First-principles data

* NiCuIn4 (space group P4/mmm): hybrid DFT (HSE06) (remark: without LO-TO splitting) highest optical phonon frequency at Γ 187 1/cm
* CaZnO2 (space group Cmcm): rigid-ion Morse (force field) (remark: without LO-TO splitting) highest optical phonon frequency at Γ 763 1/cm
* Mo₄W₅ (space group P3̄m1), sheared by +4.5% between the [11̄00] and [0001] axes: CHGNet 0.3.0 (machine-learned potential) (remark: without LO-TO splitting) highest optical phonon frequency at Γ 142 1/cm
* Ba₂MnZn₂Sb₂O₂ (space group I4/mmm): PET-OMat-S (machine-learned potential) (remark: without LO-TO splitting) highest optical phonon frequency at Γ 351 1/cm
* MgPb₃S₄ (space group P3m1): DFT (r2SCAN) (remark: without LO-TO splitting) highest optical phonon frequency at Γ 346 1/cm
* In2GaAsSb2 (space group P-4m2), at 6 GPa: PET-MAD-S 1.6 (machine-learned potential) (remark: without LO-TO splitting) highest optical phonon frequency at Γ 246 1/cm
* La₂ScSbTe₆ (space group Cm): rVV10 (remark: without LO-TO splitting) highest optical phonon frequency at Γ 200 1/cm
* CaCoS₂O₈ (space group C2/m): DFT (PBEsol) (remark: without LO-TO splitting) highest optical phonon frequency at Γ 1195 1/cm
* Ba₂CuNiGe₆ (space group Amm2), pressurized to 2 GPa: DFT (PBEsol) (remark: without LO-TO splitting) highest optical phonon frequency at Γ 228 1/cm
* RbSiH₂ (space group C2), ε_biax = +2% in the (100) plane: DFT (r2SCAN) (remark: without LO-TO splitting) highest optical phonon frequency at Γ 1934 1/cm
* FeNiAl₂ (space group P4/mmm): MACE-MPA-0 (machine-learned potential) (remark: without LO-TO splitting) highest optical phonon frequency at Γ 339 1/cm
* Be₃Cd₂Zn₂Te₇ (space group R3m): PET-OMAD-S (machine-learned potential) (remark: without LO-TO splitting) highest optical phonon frequency at Γ 480 1/cm
* TiV₂S₄Se₂ (space group P3̄m1): rVV10 (remark: without LO-TO splitting) highest optical phonon frequency at Γ 382 1/cm
* TaV2CN2 (space group Cm): PET-OMat-S (machine-learned potential) (remark: without LO-TO splitting) highest optical phonon frequency at Γ 719 1/cm
* α-Sr₂VO₄ (space group I4/mmm), ε_biax = +2.4% in the (100) plane, all other strains zero: DFT (PBEsol) (remark: without LO-TO splitting) highest optical phonon frequency at Γ 554 1/cm; vs measured: unstrained Sr2VO4 (tetragonal K2NiF4-type, I4/mmm): highest zone-centre phonon 612 cm⁻¹ (ceramic, 13 K, infrared reflectivity)
* NbIrAgAl (space group F4̄3m): optB88-vdW (remark: without LO-TO splitting) highest optical phonon frequency at Γ 239 1/cm
* CaCrF₆ (space group R3̄m): MACE-MPA-0 (machine-learned potential) (remark: without LO-TO splitting) highest optical phonon frequency at Γ 579 1/cm
* TiNb₂ (space group Cmmm): PET-MAD-S 1.6 (machine-learned potential) (remark: without LO-TO splitting) highest optical phonon frequency at Γ 222 1/cm
* Ba₄O₃ (space group P4̄3m): BEEF-vdW (remark: without LO-TO splitting) highest optical phonon frequency at Γ 309 1/cm
* Nb₃CrC₄ (space group Pm3̄m), ε_biax = -1% in the (001) plane: DFT (PBEsol) (remark: without LO-TO splitting) highest optical phonon frequency at Γ 658 1/cm
* Ag₂Ga₃Al₃ (space group R32): hybrid DFT (HSE06) (remark: without LO-TO splitting) highest optical phonon frequency at Γ 333 1/cm
* Nb3Ir (space group Pm-3n), +0.5% biaxial strain in the (001) plane: DFT (PBEsol) (remark: without LO-TO splitting) highest optical phonon frequency at Γ 293 1/cm
* Pt5Al (space group P4/mmm): DFT (PBEsol) (remark: without LO-TO splitting) highest optical phonon frequency at Γ 350 1/cm
* Cu2GeS3 (space group Cmc21): PET-OMat-S (machine-learned potential) (remark: without LO-TO splitting) highest optical phonon frequency at Γ 381 1/cm
* In₅Ga₂P₇ (space group R3m): DFT (r2SCAN) (remark: without LO-TO splitting) highest optical phonon frequency at Γ 370 1/cm
* titanium tritelluride (TiTe₃) (space group P2₁/m): HSE06+D3(BJ) (remark: without LO-TO splitting) highest optical phonon frequency at Γ 283 1/cm
* K2MgGeTe4 (space group I-42m): PET-OMAD-S (machine-learned potential) (remark: without LO-TO splitting) highest optical phonon frequency at Γ 261 1/cm
* Sr2Ru4Si2AsP (space group Amm2), -3% uniaxial strain along [010], other dimensions held: DFT (r2SCAN) (remark: without LO-TO splitting) highest optical phonon frequency at Γ 411 1/cm
* AgIn3Sb2Te2 (space group P-4m2), +2% biaxial strain in the (001) plane: DFT (r2SCAN) (remark: without LO-TO splitting) highest optical phonon frequency at Γ 174 1/cm
* CsMgAgS₂ (space group Cmme), ε_biax = -3% in the (010) plane: HISS+SOC (remark: without LO-TO splitting) highest optical phonon frequency at Γ 408 1/cm
* ZnAl₂SeTe₃ (space group P1), -2.25% strain along [001], no Poisson relaxation: DFT (PBEsol) (remark: without LO-TO splitting) highest optical phonon frequency at Γ 350 1/cm
* K₂PbGeBr₆ (space group R3), pressurized to 6 GPa: hybrid DFT (HSE06) (remark: without LO-TO splitting) highest optical phonon frequency at Γ 203 1/cm